Calculated properties

As measured, unstrained MnB2 (P6/mmm) has a = 3.006, c = 3.037 Å (powder X-ray diffraction) and a density of 5.3 g/cm³.
Q: What does GGA-PBEsol give for MnB<sub>2</sub> (P6/mmm, No. 191) (-1.2% uniaxial strain along [0001])?
A: The unit cell dimension a is 2.994 angstrom, the unit-cell parameter c is 2.847 angstrom, the density ρ is 5.754 g/cm^3, the mean nearest-neighbor separation is 1.899 angstrom, the smallest first-neighbour distance of manganese is 2.239 angstrom and the distance from Mn to its farthest first-shell neighbor is 2.239 angstrom.

Q: What does r²SCAN give for ordered Cd<sub>0.5</sub>Hg<sub>0.5</sub>S (P4/mmm, No. 123)?
A: The unit cell dimension a is 3.887 angstrom, the unit-cell parameter c is 5.499 angstrom, the density ρ is 7.539 g/cm^3 and the mean nearest-neighbor separation is 2.748 angstrom.

Measurements on C28H20N2O4 (C2/c) find a = 23.385, b = 5.364, c = 17.487 Å (single crystal, 123 K, single-crystal X-ray diffraction, on the paper's own axes).
Task: estimate the r2SCAN+D3(BJ) result for C<sub>28</sub>H<sub>20</sub>N<sub>2</sub>O<sub>4</sub> (C2/c, No. 15) (at 1.5 GPa).
Answer: unit cell dimension a 22.89 angstrom, unit-cell parameter c 16.55 angstrom, density ρ 1.605 g/cm^3, mean nearest-neighbor separation 1.157 angstrom, smallest first-neighbour distance of nitrogen 1.378 angstrom and distance from N to its farthest first-shell neighbor 1.444 angstrom

Task: estimate the r²SCAN result for MgLa<sub>2</sub> (I4/mmm, No. 139) (at 3 GPa).
Answer: unit cell dimension a 3.921 angstrom, unit-cell parameter c 11.85 angstrom, density ρ 5.509 g/cm^3, mean nearest-neighbor separation 3.340 angstrom, smallest first-neighbour distance of magnesium 3.340 angstrom and distance from Mg to its farthest first-shell neighbor 3.340 angstrom

Q: What does r2SCAN+D3(BJ) give for WReS2Te2 (Cm) (at 4 GPa)?
A: The unit cell dimension a is 26.24 angstrom, the b is 3.227 angstrom, the unit-cell parameter c is 5.819 angstrom, the density ρ is 9.495 g/cm^3, the mean nearest-neighbor separation is 2.481 angstrom and the smallest first-neighbour distance of tellurium is 2.630 angstrom.

Q: What does r2SCAN+D3(BJ) give for C<sub>3</sub>H<sub>6</sub>N<sub>8</sub> (P-1, No. 2) (at 4 GPa)?
A: The unit cell dimension a is 5.874 angstrom, the b is 6.763 angstrom, the unit-cell parameter c is 7.691 angstrom, the density ρ is 2.047 g/cm^3, the mean nearest-neighbor separation is 1.165 angstrom and the smallest first-neighbour distance of carbon is 1.304 angstrom.

Task: estimate the r²SCAN result for In<sub>2</sub>Al<sub>2</sub>B<sub>3</sub>N<sub>7</sub> (Imm2, No. 44).
Answer: unit cell dimension a 2.913 angstrom, b 2.922 angstrom, unit-cell parameter c 31.23 angstrom, density ρ 5.173 g/cm^3 and mean nearest-neighbor separation 1.783 angstrom

Q: What does r²SCAN give for In3GaSb4 (P-4m2)?
A: The unit cell dimension a is 4.558 angstrom, the unit-cell parameter c is 12.95 angstrom, the density ρ is 5.563 g/cm^3 and the mean nearest-neighbor separation is 2.780 angstrom.

Q: What does r²SCAN give for ordered Hf<sub>0.5</sub>Ti<sub>1.5</sub>CN (Pmmm, No. 47) (+1% biaxial strain in the (001) plane)?
A: The unit cell dimension a is 3.130 angstrom, the b is 4.386 angstrom, the unit-cell parameter c is 6.179 angstrom, the density ρ is 7.323 g/cm^3, the mean nearest-neighbor separation is 2.165 angstrom and the smallest first-neighbour distance of carbon is 2.161 angstrom.

Task: estimate the r2SCAN+rVV10 result for ordered Ge<sub>0.5</sub>Si<sub>0.5</sub>C (R3m, No. 160) (at 1.5 GPa).
Answer: unit cell dimension a 2.896 angstrom, unit-cell parameter c 39.00 angstrom, density ρ 4.388 g/cm^3, mean nearest-neighbor separation 1.837 angstrom, smallest first-neighbour distance of carbon 1.503 angstrom and distance from C to its farthest first-shell neighbor 1.874 angstrom

Q: What does r²SCAN give for Ta9Cu (Cmmm) (at 3 GPa)?
A: The unit cell dimension a is 3.336 angstrom, the b is 4.578 angstrom, the unit-cell parameter c is 22.61 angstrom, the density ρ is 16.27 g/cm^3, the mean nearest-neighbor separation is 2.771 angstrom and the smallest first-neighbour distance of tantalum is 2.639 angstrom.

Experiment gives PbZrO3 (Amm2) a = 4.134, b = 5.89, c = 5.897 Å (diffraction, on the paper's own axes). Experiment gives PbZrO3 (Pbam) a density of 8.3 g/cm³.
Q: What does GGA-PBEsol give for PbZrO<sub>3</sub> (Amm2, No. 38)?
A: The unit cell dimension a is 4.106 angstrom, the b is 5.853 angstrom, the unit-cell parameter c is 5.985 angstrom, the density ρ is 8.000 g/cm^3 and the mean nearest-neighbor separation is 2.088 angstrom.

Experimentally, C6H4Br2O2Se (Pc) has a = 4.015, b = 11.236 Å (120 K, X-ray diffraction, on the paper's own axes).
Task: estimate the r2SCAN+D3(BJ) result for C<sub>6</sub>H<sub>4</sub>Br<sub>2</sub>O<sub>2</sub>Se (Pc, No. 7) (at 2 GPa).
Answer: unit cell dimension a 3.783 angstrom, b 10.75 angstrom, unit-cell parameter c 9.480 angstrom, density ρ 3.126 g/cm^3, mean nearest-neighbor separation 1.349 angstrom and smallest first-neighbour distance of oxygen 1.350 angstrom

As measured, ZrSi2 (Cmcm) has a = 3.706, b = 14.735, c = 3.672 Å (diffraction, on the paper's own axes). As measured, unstrained ZrSi2 (orthorhombic, Cmcm) has a density of 4880 kg/m³.
Task: estimate the r²SCAN result for C49 ZrSi<sub>2</sub> (+0.75% uniaxial strain along [100]).
Answer: unit cell dimension a 3.716 angstrom, b 14.84 angstrom, unit-cell parameter c 3.659 angstrom, density ρ 4.853 g/cm^3, mean nearest-neighbor separation 2.575 angstrom and smallest first-neighbour distance of zirconium 2.728 angstrom

Task: estimate the GGA-PBEsol result for Ag<sub>3</sub>AuSb<sub>4</sub>Te<sub>4</sub> (P1, No. 1) (Cm order).
Answer: unit cell dimension a 4.472 angstrom, b 7.486 angstrom, unit-cell parameter c 10.37 angstrom, density ρ 7.938 g/cm^3 and mean nearest-neighbor separation 2.789 angstrom

Q: What does r²SCAN give for ordered Hf<sub>0.5</sub>Ti<sub>2.5</sub>C<sub>2</sub> (P3m1, No. 156)?
A: The unit cell dimension a is 3.102 angstrom, the unit-cell parameter c is 15.32 angstrom, the density ρ is 6.060 g/cm^3 and the mean nearest-neighbor separation is 2.116 angstrom.